Simulation summary

With DFT-r2SCAN, we obtain for LiRbSe (P4/nmm) (remark: doubtful: it includes the strain energy of another functional's geometry) a ΔHf of -1.4 eV/atom. Calculations on Ge4MoNb (P4/mmm) with DFT-PBEsol yield a ΔHf of -0.3 eV/atom. With rev-vdW-DF2, we obtain for graphite (C) (P63/mmc) (+0.5% biaxial strain in the (0001) plane) a volume of 9 Å³/atom. Experiment gives unstrained C (P63/mmc) a volume of 8.82 Å³/atom (diffraction). With PBEsol+D3(BJ), we obtain for hexagonal sodium phosphide a calculated band gap Eg of 0.6 eV. With WC, we obtain for boron antimonide (BSb) (F-43m) a calculated band gap Eg of 0.8 eV. With DFT-r2SCAN, we obtain for zinc blende boron nitride a calculated band gap Eg of 5.0 eV. Experimentally, it has a band gap of 6.35 eV (cubic (c-BN)). Calculations on Ni2Ga3 (P-3m1) with SCAN yield a volume of 13 Å³/atom. As measured, it has a volume of 13.89 Å³/atom (diffraction). Calculations on AlLiSi (P4/nmm) with PBE+D3(BJ) yield a ΔHf of -0.2 eV/atom. With LDA (VWN), we obtain for iron diarsenide (FeAs2) (Pnnm) (+3% axial strain along [100] at fixed cross-section) a calculated band gap Eg of 0.2 eV. When unstrained FeAs2 (marcasite, Pnnm) is measured, the band gap is 0.2 eV. Calculations on Ge2O (P-3m1) with DFT-PBEsol yield an ab-plane ρ × λ of 6.755 10⁻¹⁶ Ω m² and a c-axis resistivity scaling figure of merit (ρ0λ) of 9.309 10⁻¹⁶ Ω m². Calculations on Au2PtSc3 (P-3m1) with DFT-PBEsol yield a density of states N(E) averaged over approximately EF ± 0.4 eV of 0.735 states/eV per atom, a shear modulus (VRH average) of 41.68 GPa, an E_VRH of 112.8 GPa, a highest Γ-point phonon frequency of the simulation cell of 221.6 cm⁻¹, a mixing enthalpy with respect to Pm-3m ScAu and Pm-3m ScPt of 2.852 meV/atom and a νH of 0.353. With DFT (LDA), we obtain for α-germanium (at a pressure of 1 GPa) a density of states N(E) averaged over approximately EF ± 0.2 eV of 0.012 states/eV per atom. With DFT-PBEsol, we obtain for TaW2Nb (F-43m) (on the lattice of TaW2Mo) (remark: doubtful) an intrinsic resistivity at 300 K of 5 micro-ohm cm. Calculations on antifluorite Mg2Ge (Fm-3m) (at 1.5 GPa) with DFT-PBE (remark: without LO-TO splitting) yield a maximum zone-center phonon frequency (no LO-TO splitting) of 259 cm⁻¹. Calculations on Al2CuPt (P2/m) with PET-OMAD-S (machine-learned potential) yield a shear modulus (VRH average) of 58.54 GPa, an E_VRH of 154.1 GPa, a νH of 0.316, a polycrystalline longitudinal sound velocity of 4.843 km s⁻¹, a polycrystalline shear wave velocity of 2.510 km s⁻¹ and a θD from elastic constants of 347.3 K. Calculations on B2 RuTi (Pm-3m) (biaxial ε∥ = -0.5%, (001) plane) with DFT-PBEsol (remark: without LO-TO splitting) yield a maximum zone-center phonon frequency (no LO-TO splitting) of 233 cm⁻¹.